First-principles data

formula; functional; K0 [GPa]; observed
barite-type BaCrO4; optB88-vdW; 55; bulk modulus = 53 GPa (high-pressure X-ray diffraction in methanol-ethanol)